AlIn3Se6 (Cm), Hg_In (4-fold site), on 1 of 12 sublattice sites by r²SCAN+D3(BJ) → lattice parameter a 6.882 Å, unit-cell edge length b 3.913 Å, unit-cell parameter c 19.35 Å, average of the 4 shortest interatomic distances from the doping site 2.700 Å, relative change in volume per atom -0.073 %
AlGaPt2Sr (I-4m2), Ni_Pt, on 1 of 10 sublattice sites by DFT (r2SCAN) → lattice parameter a 4.221 Å, unit-cell parameter c 11.05 Å, average of the 5 shortest interatomic distances from the doping site 2.481 Å, relative change in volume per atom -1.182 %
Al2Pd (Fm-3m), Sb_Al, on 1 of 32 sublattice sites by DFT (r2SCAN) → lattice parameter a 5.921 Å, average of the 4 shortest interatomic distances from the doping site 2.636 Å, relative change in volume per atom 0.954 %
Ga2Zn2Y (P4/nmm) by DFT (r2SCAN) → lattice parameter a 4.086 Å, unit-cell parameter c 10.72 Å
Ba3Hf2O7 (I4/mmm), V substituting for Hf, 1 in 4 by DFT (r2SCAN) → lattice parameter a 4.129 Å, unit-cell parameter c 21.53 Å, average of the 6 shortest interatomic distances from the doping site 1.986 Å, relative change in volume per atom -2.623 %
InAg2Y5 (I4/mcm), Hg_In, on 1 of 4 sublattice sites by DFT (r2SCAN) → lattice parameter a 8.024 Å, unit-cell parameter c 13.47 Å, average of the 10 shortest interatomic distances from the doping site 3.314 Å, relative change in volume per atom -0.504 %
Sn3Au8Ba3 (C2/m), Cu_Au (8-fold site), Cu doping level: 6.25% by DFT (r2SCAN) → lattice parameter a 17.70 Å, unit-cell edge length b 4.679 Å, unit-cell parameter c 10.05 Å, average of the 8 shortest interatomic distances from the doping site 2.902 Å, relative change in volume per atom -0.647 %
LaCN2F (P21/m) by hybrid DFT (HSE06) → lattice parameter a 5.414 Å, unit-cell edge length b 3.968 Å, unit-cell parameter c 6.474 Å, mass density 4.867 g/cm^3, average nearest-neighbor distance 1.697 Å, β (conventional cell) 103.8 °
InAgLi2Cl6 (R3), Pb_In, on 1 of 4 sublattice sites by DFT (r2SCAN) → lattice parameter a 6.546 Å, unit-cell parameter c 18.05 Å, average of the 6 shortest interatomic distances from the doping site 2.829 Å, relative change in volume per atom 2.531 %
AlSc5Mg4 (P4/mmm) by DFT (r2SCAN) → lattice parameter a 3.538 Å, unit-cell parameter c 17.88 Å
In3Co2 (P-3m1), Zn_Co, on 1 of 12 sublattice sites by DFT (r2SCAN) (remark: doubtful: the cells may differ in a second way, such as a distortion that only some of them made, so their differences needn't come from the stated change) → lattice parameter a 4.428 Å, unit-cell parameter c 5.364 Å, average of the 11 shortest interatomic distances from the doping site 2.802 Å, relative change in volume per atom 2.178 %
VCa3N3 (Cmcm), Sn_V, on 1 of 4 sublattice sites by DFT (r2SCAN) → lattice parameter a 8.648 Å, unit-cell edge length b 10.36 Å, unit-cell parameter c 5.036 Å, average of the 3 shortest interatomic distances from the doping site 2.072 Å, relative change in volume per atom 1.839 %
BiAuOSe (P21), As_Se (site 1 of 2), on 1 of 8 sublattice sites by DFT-PBEsol → lattice parameter a 5.630 Å, unit-cell edge length b 5.679 Å, unit-cell parameter c 10.40 Å, average of the 2 shortest interatomic distances from the doping site 2.481 Å, relative change in volume per atom -0.089 %
TaHf2S5Te (P3m1), Cl_S (site 4 of 5), on 1 of 20 sublattice sites by r²SCAN+D3(BJ) → lattice parameter a 3.569 Å, unit-cell parameter c 18.27 Å, average of the 3 shortest interatomic distances from the doping site 2.640 Å, relative change in volume per atom -0.248 %
Ba2CuO3 (Immm), Sb substituting for Cu, 1 in 5 by DFT (r2SCAN) → lattice parameter a 3.815 Å, unit-cell edge length b 4.245 Å, unit-cell parameter c 13.06 Å, average of the 4 shortest interatomic distances from the doping site 2.048 Å, relative change in volume per atom 3.540 %
Cd5SSe4 (Immm) by DFT (r2SCAN) → lattice parameter a 3.989 Å, unit-cell edge length b 5.649 Å, unit-cell parameter c 19.97 Å, mass density 6.717 g/cm^3, average nearest-neighbor distance 2.798 Å, minimum atomic pair distance r_min 2.747 Å
fluorite-type TiH2 by DFT-PBEsol → lattice parameter a 4.376 Å, mass density 3.954 g/cm^3, average nearest-neighbor distance 1.895 Å, avg. distance from H to its 4 NNs 1.895 Å [experimental value: a = 4.465 Å (diffraction), density = 3.752 g/cm³ (fcc)]
epsilon-InSe (P-6m2), Re substituting for In (site 1 of 2), 25% Re by r²SCAN+D3(BJ) → lattice parameter a 4.053 Å, unit-cell parameter c 14.96 Å, average of the 4 shortest interatomic distances from the doping site 2.412 Å, relative change in volume per atom -10.00 %
Al5ZnSc6 (Cmmm) by DFT (r2SCAN) → lattice parameter a 4.752 Å, unit-cell edge length b 14.26 Å, unit-cell parameter c 6.753 Å, mass density 3.411 g/cm^3, average nearest-neighbor distance 2.897 Å, minimum atomic pair distance r_min 2.883 Å
Zn2SrO3 (Immm), Hg_Zn, on 1 of 18 sublattice sites by DFT (r2SCAN) → lattice parameter a 3.329 Å, unit-cell edge length b 4.289 Å, unit-cell parameter c 10.52 Å, average of the 5 shortest interatomic distances from the doping site 2.266 Å, relative change in volume per atom 1.720 %
Pd2SrSb (Pnma) by DFT (r2SCAN) → lattice parameter a 7.847 Å, unit-cell edge length b 7.128 Å, unit-cell parameter c 6.450 Å, mass density 7.772 g/cm^3, average nearest-neighbor distance 2.778 Å, minimum atomic pair distance r_min 2.664 Å
PdTi5Sb2 (C2/c), vanadium-on-Ti substitution (6-fold site), on 1 of 20 sublattice sites by DFT (r2SCAN) → lattice parameter a 11.65 Å, unit-cell edge length b 10.43 Å, unit-cell parameter c 5.191 Å, average of the 6 shortest interatomic distances from the doping site 2.651 Å, relative change in volume per atom -0.728 %
AlGaAsSb (P3m1), Se_Sb (next to 4 Ga), on 1 of 9 sublattice sites by DFT (r2SCAN) → lattice parameter a 4.174 Å, unit-cell parameter c 20.52 Å, average of the 4 shortest interatomic distances from the doping site 2.575 Å, relative change in volume per atom -0.445 %
TaHf5C2 (P3m1), N_C (next to 3 Hf and 3 Ta), N doping level: 25% by DFT (r2SCAN) → lattice parameter a 3.201 Å, unit-cell parameter c 15.54 Å, average of the 6 shortest interatomic distances from the doping site 2.235 Å, relative change in volume per atom -0.486 %